According to r2SCAN meta-GGA, NaMn3Ti2Ta2O12 in P-1 (remark: the magnetic order is undecided) has a magnetic moment of 0.20 μB/atom.

At the r2SCAN meta-GGA level, CsLu3Zr2N6 in P-3m1 shows a mass per unit volume of 8.84 g cm⁻³, an energy above the lowest-energy combination of other phases of -3 meV atom⁻¹ and an energy of cohesion of 6.24 eV per atom.

At the r2SCAN+rVV10 level, K2BiS2 in P2_1/c shows a theoretical band gap of 1.76 eV.

According to PBE0, LaYSc2O6 in Pmc2_1 has a magnetic moment of 0.00 μB/atom.

Measurements on La2NiO4 (P42/ncm) find an ordered moment of 1.7 μB (for Ni, roughly). At the HSE06 hybrid DFT level, low-temperature tetragonal La2NiO4 shows a highest magnetic moment on any atom of 1.64 Bohr magnetons, a magnetisation μ_0M of 0.00 T and an energy gain of the FM state over the most stable alternative spin configuration of -113 meV per magnetic atom.

According to r2SCAN+U+rVV10, the BiCu2O4 (211) surface in I4_1/a (remark: may be polar) has a surface energy γ of 1.12 J/m².

At the HSE06 hybrid DFT level, ordered Ga1.125Al0.875O3 in Pm shows a theoretical E_g^SOC of 5.00 eV.

At the the study of doping limits (r2SCAN, against HSE06's band edges) level, Ca10V6O25 in P1 shows an n-type doping limit below the CBM of 1.00 eV.